Simulation summary

- CuAu-type In0.5Ga0.5P: DFT-PBE isotropic shear modulus μ (Hill approximation) 39.15 GPa, Hill Young's modulus EH 98.27 GPa, elastic stiffness constant C11 125.7 GPa, elastic stiffness constant C12 24.57 GPa, elastic stiffness constant C13 49.10 GPa
- Na2GeO3 in Cmc2_1: DFT-r2SCAN cell length a 10.86 Å, b-axis length 6.209 Å, lattice constant c 4.879 Å, ρ_calc 3.365 g/cc, mean NN distance 1.924 Å, shortest Ge–neighbor distance in the first coordination shell 1.725 Å [experiment: a = 10.85, b = 6.21, c = 4.91 Å (diffraction, on the paper's own axes), density = 3.31 g/cm³ (295 K)]
- Hf2TiC3 in I4/mmm: DFT-PBEsol ρ_calc 10.56 g/cc, mean NN distance 2.208 Å, cell length a 3.202 Å, lattice constant c 13.52 Å, average distance from the Ti site to its 6 nearest neighbors 2.242 Å
- Pb2SbBr in P3m1: DFT-r2SCAN heat of formation -0.45 eV atom⁻¹
- B20 CoSi in P2_13: DFT-PBE isotropic shear modulus μ (Hill approximation) 117.0 GPa, Hill Young's modulus EH 298.2 GPa, elastic stiffness constant C11 368.0 GPa, elastic stiffness constant C44 121.0 GPa, transverse wave speed cT in a polycrystalline solid 4.195 km s⁻¹, θD from elastic constants 627.8 K [experiment: C11 = 345.3 GPa (single crystal, 300 K), C44 = 118.5 GPa (single crystal, 6.5 K, sound velocities), Debye temperature = 625 K (B20, from elastic constants)]
- AlTaO4 in I-4m2: MACE-MPA-0 (machine-learned potential) (remark: without LO-TO splitting) highest optical phonon frequency at Γ 702 cm^-1
- CuFe7C2 in P4/mmm, ε_biax = -1.5% in the (001) plane: DFT (LDA) cell volume per atom 9.7 Å³/atom
- fcc Ti: DFT-PBE elastic stiffness constant C44 57.27 GPa, Poisson's ratio νH in the Hill approximation 0.366, polycrystalline P-wave velocity 5.750 km s⁻¹, transverse wave speed cT in a polycrystalline solid 2.642 km s⁻¹, θD from elastic constants 341.7 K [experiment: Ti (P63/mmc): Poisson's ratio = 0.34 (>99% pure), longitudinal speed of sound = 6.004 km/s (polycrystal, 298 K, ultrasonic), transverse speed of sound = 3.12 km/s (at room temperature); Ti (α, A3, P63/mmc): Debye temperature = 415 K]
- ordered W0.5Mo0.5 in Pmm2, +2.4% strain along the [010] axis, no transverse cell relaxation: PET-OMAD-S (machine-learned potential) strain energy 11.07 meV atom⁻¹, tension-positive uniaxial stress 9.305 GPa
- B2 CoHf in Pm-3m: DFT-PBEsol (remark: not the ground state; doubtful) density of states within about 0.2 eV of the Fermi energy 1.002 states/eV per atom, maximum spin magnetic moment on a single atom 0.718 Bohr magnetons
- MgZnO2 in Cm, Cm order with 54% unlike pairs: rigid-ion Morse (force field) total energy with respect to the Pmn21-ordered phase 0.509 meV atom⁻¹
- CoFe2CrO6 in C2/m: PBE+U cell volume per atom 10.6 Å³/atom
- B1 LiCl: PET-OMAD-S (machine-learned potential) cell volume per atom 16.2 Å³/atom [experiment: volume = 17.00 Å³/atom (diffraction)]
- RuCo2NiSi8 in R3m, uniaxial strain ∥ [11-20]: -4.5%: DFT-r2SCAN average lateral strain 1.742 %
- alpha-Si3N4 in P31c: DFT-PBE cell length a 7.809 Å, lattice constant c 5.660 Å, ρ_calc 3.117 g/cc, mean NN distance 1.739 Å, shortest N–neighbor distance in the first coordination shell 1.733 Å, maximum first-shell N–neighbour separation r_max 1.761 Å [experiment: a = 7.752, c = 5.619 Å, density = 3.19 g/cm³ (α)]
- CsCl-type LiAg: DFT-PBE cell volume per atom 16.0 Å³/atom [experiment: volume = 15.90 Å³/atom (diffraction)]
- ordered TiSi0.75Ge0.25 in P2/m, ε_biax = -1% in the (100) plane: DFT-PBE computed E_gap 0.00 eV
- 2H-SnS2 in P-3m1: PBE+D3(BJ) cell volume per atom 22.4 Å³/atom
- NbNiAl2 in I-4m2, +3% biaxial strain in the (001) plane: DFT-r2SCAN density of states within about 0.2 eV of the Fermi energy 0.823 states/eV per atom, strain energy 16.04 meV atom⁻¹, mean in-plane stress (negative in compression) 5.636 GPa
- OsPSb in Pmn21: DFT-PBE (remark: doubtful) hole effective mass (harmonic mean over directions) 0.922 mₑ
- Cu2Ti3TeP6O24 in R3: PET-MAD-S 1.6+D3(BJ) (machine-learned potential) cell volume per atom 12.6 Å³/atom
- GeSe, 2D sheet: DFT-HSE06 IP 4.77 eV
- WMoS2Se2, 2D sheet: DFT-HSE06 (remark: doubtful) IP 5.76 eV
- Sr2AgAuAs2 in P-6m2: PET-OMat-S (machine-learned potential) heat of formation -0.86 eV atom⁻¹
- Pb2HfTiO6 in Pmm2, ε_biax = -0.5% in the (001) plane: PET-MAD-S 1.6 (machine-learned potential) strain energy 0.506 meV atom⁻¹, mean in-plane stress (negative in compression) -1.133 GPa
- 4H-Si: DFT-HSE06 computed minimum direct energy gap 2.096 eV [experiment: Si (phase not stated): smallest direct gap = 3.4 eV (4 K)]
- Ag3In in P-3m1: rSCAN (remark: doubtful: it includes the strain energy of another functional's geometry) heat of formation 0.04 eV atom⁻¹
- beta-Ge3N4, ε_biax = +0.5% in the (0001) plane: RPBE computed E_gap 2.10 eV
- Re3MoO12 in P4/mmm: vdW-DF-C09 density of states within about 0.4 eV of the Fermi energy 0.189 states/eV per atom
- antiperovskite Cr3GaN in Pm-3m, -1% biaxial strain in the (001) plane: DFT-PBEsol ρ_calc 7.495 g/cc, mean NN distance 2.031 Å, shortest N–neighbor distance in the first coordination shell 1.870 Å, maximum first-shell N–neighbour separation r_max 1.899 Å, lattice strain perpendicular to the (001) planes 0.532 %
- SnHgTeSe, 2D sheet, uniaxial strain of -0.75% in the sheet plane, transverse to the shortest primitive vector: PET-OMat-S (machine-learned potential) strain energy 0.342 meV atom⁻¹, uniaxial stress (tension positive) -0.334 N/m
- Ga2BAl3N6 in P31m, ε_biax = +1% in the (0001) plane: DFT-PBEsol cell volume per atom 10.0 Å³/atom